First-principles data

compound & symmetry & system & method & remark & result & expt. \\
\hline
In$_{3}$GaSb$_{4}$ & Pm & - & DFT (r2SCAN) & - & lowest optical phonon at the zone centre (negative if imaginary) 32.07 cm⁻¹ & - \\
MoTiSe2Te2 & P2/m & - & r²SCAN+rVV10 & - & lowest optical phonon at the zone centre (negative if imaginary) 98.40 cm⁻¹ & - \\
ScHfRuCu & F$\bar{4}$3m & - & hybrid DFT (HSE06) & - & lowest optical phonon at the zone centre (negative if imaginary) 130.8 cm⁻¹ & - \\
Nb$_{2}$PtAl$_{3}$ & Cmmm & - & PET-OMAD-S (machine-learned potential) & - & lowest optical phonon at the zone centre (negative if imaginary) 90.47 cm⁻¹ & - \\
ScNi$_{4}$Ag & F$\bar{4}$3m & - & DFT (r2SCAN) & - & lowest optical phonon at the zone centre (negative if imaginary) 136.4 cm⁻¹ & - \\
Ge$_{3}$Si$_{2}$C & I$\bar{4}$m2 & - & DFT (PBEsol) & - & lowest optical phonon at the zone centre (negative if imaginary) 86.89 cm⁻¹ & - \\
AgSn$_{3}$ & R$\bar{3}$m & - & hybrid DFT (HSE06) & - & lowest optical phonon at the zone centre (negative if imaginary) 79.19 cm⁻¹ & - \\
rock-salt SnTe & Fm-3m & -0.75% uniaxial strain along [001] & DFT-LDA & doubtful & lowest optical phonon at the zone centre (negative if imaginary) 21.92 cm⁻¹ & - \\
MgCu$_{5}$ & Cmmm & fixed MgNi$_{5}$ cell & MACE-MPA-0 (machine-learned potential) & - & lowest optical phonon at the zone centre (negative if imaginary) 157.0 cm⁻¹ & - \\
Zr$_{2}$MoAu & P4/mmm & +1.5% [100]/[001] shear strain & DFT (PBEsol) & doubtful: differences from other cells or methods may come from unequal k-meshes, smearings or other settings & lowest optical phonon at the zone centre (negative if imaginary) 105.7 cm⁻¹ & - \\
V$_{3}$Ni$_{2}$ & I4/mmm & uniaxial strain ε = -1% along [001] & DFT (r2SCAN) & - & lowest optical phonon at the zone centre (negative if imaginary) 114.9 cm⁻¹ & - \\
Sr$_{2}$CoO$_{2}$Cl$_{2}$ & I4/mmm & - & BLYP & - & lowest optical phonon at the zone centre (negative if imaginary) 33.21 cm⁻¹ & - \\
K$_{3}$AgBr$_{3}$I & Cm & - & DFT (r2SCAN) & - & lowest optical phonon at the zone centre (negative if imaginary) 34.25 cm⁻¹; mean electronic relative permittivity 2.854; long-wavelength refractive index (mean over directions) 1.689 & - \\
A15 Mo$_{3}$Sn & - & -1.6% isotropic strain within the (110) plane & DFT (PBEsol) & - & lowest optical phonon at the zone centre (negative if imaginary) 104.5 cm⁻¹ & - \\
PdNiAuIn & Pmmm & -3% biaxial strain in the (001) plane, other dimensions held & SevenNet-0 (machine-learned potential) & doubtful: it relaxed to a cell whose proportions differ from the given one's by over 8% & lowest optical phonon at the zone centre (negative if imaginary) 58.38 cm⁻¹ & - \\
Sn$_{2}$TiTe$_{6}$ & R$\bar{3}$ & - & r²SCAN+rVV10 & - & lowest optical phonon at the zone centre (negative if imaginary) 42.18 cm⁻¹ & - \\
In$_{3}$Al$_{2}$P$_{2}$As$_{3}$ & Imm2 & +3% [100]/[001] shear strain & MACE-MPA-0 (machine-learned potential) & - & lowest optical phonon at the zone centre (negative if imaginary) 50.33 cm⁻¹ & - \\
SnSi$_{4}$C & Imm2 & 4 GPa & PET-OMat-S (machine-learned potential) & - & lowest optical phonon at the zone centre (negative if imaginary) 87.65 cm⁻¹ & - \\
MgCoNi$_{2}$C & P4/mmm & - & PET-OMat-S (machine-learned potential) & - & lowest optical phonon at the zone centre (negative if imaginary) 144.1 cm⁻¹ & - \\
ZrOsSi & P$\bar{6}$2m & - & DFT (PBEsol) & - & lowest optical phonon at the zone centre (negative if imaginary) 98.02 cm⁻¹ & - \\
AgH$_{4}$WNS$_{4}$ & I$\bar{4}$ & - & r²SCAN+D3(BJ) & - & lowest optical phonon at the zone centre (negative if imaginary) -174.2 cm⁻¹ & - \\
Mg$_{6}$TiO$_{8}$ & Fm$\bar{3}$m & +1.5% [001] uniaxial strain, lateral dimensions fixed & rigid-ion Morse (force field) & - & lowest optical phonon at the zone centre (negative if imaginary) 148.2 cm⁻¹ & - \\
ε-InSe & - & -1.2% isotropic strain within the (0001) plane & rev-vdW-DF2 & - & lowest optical phonon at the zone centre (negative if imaginary) 13.07 cm⁻¹; mean lattice thermal conductivity at 300 K 6.508 W/(m K); lattice thermal conductivity across the c axis at 300 K 9.071 W/(m K); mean lattice thermal conductivity at 300 K with a single isotope of each element 6.624 W/(m K) & unstrained InSe (R3m): thermal conductivity 8.5 W/(m K) (in the basal plane, 295 K, beam-offset time-domain thermoreflectance); unstrained InSe (γ, R3m): thermal conductivity 0.76 W/(m K) (along c) \\
Sr$_{4}$N$_{2}$HI & R$\bar{3}$m & fixed Ba$_{4}$N$_{2}$HI cell & PET-OMat-S (machine-learned potential) & - & lowest optical phonon at the zone centre (negative if imaginary) 20.31 cm⁻¹ & - \\